Computed values

HSE03 predicts that a sheet of GeSb2Te4 in R3m (1 layer) has a computed lowest direct bandgap of 0.641 eV. HSE06 gives the (001) surface of rock-salt CsCl in Fm-3m (3.4 Å film) a computed lowest direct bandgap of 5.514 eV. Experiment gives bulk CsCl (CsCl type, Pm-3m) a band gap of 8.3 eV (mostly low-temperature values). PBE predicts that a (11-20)-oriented La2SSe2 surface in P-6m2, #187 (4.6 Å film) has a computed lowest direct bandgap of 1.159 eV. HSE06@PBE gives an ultrathin sheet of PtS4Sn in P2/m, #10 (3 layers) a computed lowest direct bandgap of 2.090 eV. r2SCAN gives a (010)-oriented AsGa3InPSb2 surface in Cm, #8 (10.5 Å film) a computed lowest direct bandgap of 1.079 eV. PBE0@PBE gives an ultrathin sheet of WSeS (tungsten sulfoselenide) in C2/m, #12 (3 layers) a computed lowest direct bandgap of 2.560 eV. Experiment gives WSeS (alloy, P63/mmc) an optical gap of 1.77 eV (1 layer, micro-photoluminescence peak). PBE predicts that HfO6SnSr2 in I4/m, #87 has a computed lowest direct bandgap of 3.915 eV. HSEsol predicts that the (11-20) surface of In3PAsSb in P3m1 (4.4 Å film) has a computed lowest direct bandgap of 2.231 eV. PBEsol predicts that a (100)-oriented AsGa3P2 surface in I-4m2, #119 (3.9 Å film) has a computed lowest direct bandgap of 1.683 eV. PBE predicts that BaCO3 (barium carbonate) in C2/m, #12 has a computed lowest direct bandgap of 4.356 eV. GLLB-SC gives the (001) surface of diamond cubic Si in Fd-3m (13.7 Å film, hydrogen-capped) a computed lowest direct bandgap of 1.721 eV. Measurements on bulk Si (Fd-3m) find a smallest direct gap of 3.4 eV (298 K, at Γ). r²SCAN+D3(BJ)-ATM gives a (11-20)-oriented MgO2Zn surface in R-3m, #166 (6.0 Å film) a computed lowest direct bandgap of 1.388 eV. As measured, MgO2Zn (alloy, P63mc) has a band gap of 4.5 eV (film). HSE06@PBE predicts that a (110)-oriented Cl3HRb4 surface in P4/mmm, #123 (9.7 Å film) has a computed lowest direct bandgap of 4.032 eV. PBE gives a (11-20)-oriented B2NP surface in P3m1, #156 (4.3 Å film) a computed lowest direct bandgap of 0.758 eV. HSE06@PBE predicts that a (110)-oriented rock-salt barium oxide surface (7.9 Å film) has a computed lowest direct bandgap of 3.053 eV. Experimentally, bulk BaO (NaCl type, Fm-3m) has a smallest direct gap of 3.98 eV (single crystal, 2 K, direct gap at X point). PBE gives the (100) surface of tetragonal LaOCl in P4/nmm (10.2 Å film) a computed lowest direct bandgap of 4.354 eV.